DFT results

compound	symmetry	system	expt.	functional	remark	result
double perovskite Ba2LuSbO6	-	-	-	GGA-PBEsol	-	softest optical mode frequency at q = 0 (negative if unstable) -32.88 1/cm
indium silver tin antimonide (In2Ag2SnSb)	P4mm, no. 99	-	-	r²SCAN	-	density 7.850 g cm⁻³; mean distance to the closest neighbouring atom 3.007 angstrom; a 4.452 angstrom; c-axis length 7.318 angstrom; ⟨dNN⟩ (In site, 9-fold coordination) 3.159 angstrom
NbRu2Zn intermetallic	Fm-3m, no. 225	under 10 GPa	-	GGA-PBEsol	-	N(E) within ~0.2 eV of EF 0.837 states/eV per atom; ⟨vF⟩ 3.598 10⁵ m/s
ε1-Cu3Ge	-	(001) biaxial strain, ε = -1.5%	-	DFT-LDA	-	calculated E_gap 0.00 eV
Ag2HgSnSSe3	Cm, no. 8	-	-	HSE	-	calculated E_gap 0.46 eV
RuPt intermetallic	P4/mmm, no. 123	+2.25% shear, axes [100] and [001]	-	GGA-PBEsol	-	softest optical mode frequency at q = 0 (negative if unstable) 159.0 1/cm
CsKPH	P3m1, no. 156	-	-	r²SCAN	-	electron band mass 0.37 m_0
NaAlSe2S	Cm, no. 8	-	-	HSEsol	-	volume 23.3 Å³/atom
Y2H2SeS3	Pm, no. 6	-0.75% strain applied along the [010] axis	-	optB88-vdW	-	volume 21.6 Å³/atom
lanthanum ruthenium zinc germanide (La2Ru4ZnGe3)	P-4m2, no. 115	-	-	GGA-PBEsol	-	volume 18.2 Å³/atom
cesium indium telluride (CsInTe2)	C2, no. 5	-	-	r²SCAN	-	softest optical mode frequency at q = 0 (negative if unstable) 18.84 1/cm; relative permittivity εr (electronic contribution, averaged over directions) 4.181; direction-averaged n(0) 2.045
InSc	P4/mmm	-	-	GGA-PBEsol	doubtful	⟨vF⟩ 2.911 10⁵ m/s
α′-Ag3In	Pm-3m	+1.8% shear strain between [110] and [001]	-	r²SCAN	-	mean distance to the closest neighbouring atom 2.943 angstrom; shortest Ag nearest-neighbour distance 2.943 angstrom; longest Ag bond length in the first coordination shell 2.980 angstrom
barium strontium lead telluride (BaSrPb4Te6)	C2/m, no. 12	-1.2% strain applied along the [010] axis	-	r²SCAN	-	ΔE vs. the undeformed cell 0.713 meV per atom; uniaxial stress (+ tensile, − compressive) -0.511 GPa
zirconium nickel aluminum antimonide (Zr2Ni2AlSb)	I-42d, no. 122	-	-	HSE	-	Γ-point frequency of the computational cell's topmost phonon branch 331.4 1/cm
TiPtAuLi	I-4m2	-	-	PET-MAD-S 1.6 (machine-learned potential)	-	modulus of rigidity (Hill average) 20.29 GPa; E_VRH 57.77 GPa; elastic tensor component C11 168.4 GPa; elastic tensor component C12 88.98 GPa; elastic tensor component C13 121.3 GPa; elastic tensor component C33 136.5 GPa
BaSiF6	Fm-3m, no. 225	-	-	PET-MAD-S 1.6 (machine-learned potential)	-	K0 53 GPa
In2Al3As3Bi2	Imm2, no. 44	in the In2Al3As3Sb2 lattice	-	MS2	doubtful: the gap is so narrow that the bands may be crossed or inverted	calculated direct band gap 0.111 eV
4H-SnS2	-	(0001) biaxial strain, ε = +2%	SnS2 (P-3m1): thermal conductivity 3.45 W/(m K) (nanostructure, 16 nm, in the basal plane, 295 K, microfabricated thermoelectric measurement platform)	r2SCAN+D3(BJ)	-	softest optical mode frequency at q = 0 (negative if unstable) 27.38 1/cm; lattice thermal conductivity (κxx + κyy + κzz)/3 at 300 K 8.697 W/mK; κph(300 K) perpendicular to the c axis 12.09 W/mK; κL,c(300 K) 1.921 W/mK; mean κ_lat of the monoisotopic crystal at T = 300 K 8.848 W/mK
ordered Mg0.5Zn0.5O	P-4m2, no. 115	biaxially strained by -4.5% in the (001) plane, cell otherwise fixed	Mg0.5Zn0.5O (alloy): band gap 4.5 eV (film)	DFT-LDA	-	calculated E_gap 2.10 eV
Ca2PtAu5Al4 intermetallic	Cmmm, no. 65	-	-	PET-OMAD-S (machine-learned potential)	-	volume 18.8 Å³/atom
Na2CdSTe	P3m1	-	-	SOGGA	-	elastic tensor component C13 17.57 GPa; elastic tensor component C33 34.04 GPa; elastic tensor component C44 16.12 GPa; νH 0.283; longitudinal sound speed in the polycrystalline material 3.435 km s⁻¹; transverse acoustic velocity vT in polycrystalline form 1.890 km s⁻¹
aluminum nickel silicide (Al2NiSi)	P63/mmc, no. 194	-	-	MACE-MPA-0 (machine-learned potential)	-	softest optical mode frequency at q = 0 (negative if unstable) -92.88 1/cm
Al2TaNbS8	Immm	-	-	PBEsol+DMFT	-	max. long-lived d moment (PM state) 0.064 μB; largest instantaneous d-shell magnetic moment 1.641 μB; quasiparticle mass enhancement 1.023